r2SCAN meta-GGA run on Ta2FePtSn2 in R3m, #160, NSP calculation finished: bulk modulus B = 180 GPa
r²SCAN+rVV10 run on BaCaPb in Pnma finished: bulk modulus B = 29 GPa
r2SCAN meta-GGA run on TiTaGaC in P63mc, #186 finished: bulk modulus B = 175 GPa
r²SCAN+rVV10 run on CaCo2O4 in Pm, #6 finished: bulk modulus B = 165 GPa
r2SCAN meta-GGA run on alpha-Zr in P63/mmc finished: bulk modulus B = 95 GPa; vs measured: bulk modulus 92 GPa (hcp (alpha), 300 K, XRD P-V-T data)
r2SCAN meta-GGA run on beta-ditantalum nitride finished: bulk modulus B = 302 GPa; vs measured: Ta2N (phase not stated): bulk modulus 360 GPa
r2SCAN meta-GGA run on ReRu in Pmma finished: bulk modulus B = 367 GPa
GGA-PBE run on GdScCu4 in Pmma, #51 finished: bulk modulus B = 71 GPa
r2SCAN meta-GGA run on Lu3PS3 in Pm-3m, #221 finished: bulk modulus B = 87 GPa
r2SCAN meta-GGA run on Hf2Zr2In in P21/m, #11 finished: bulk modulus B = 104 GPa
r²SCAN+rVV10 run on RbCuC2 in P4/mmm, #123 finished: bulk modulus B = 35 GPa
r²SCAN+rVV10 run on thallium sesquichloride in R-3, #148 finished: bulk modulus B = 17 GPa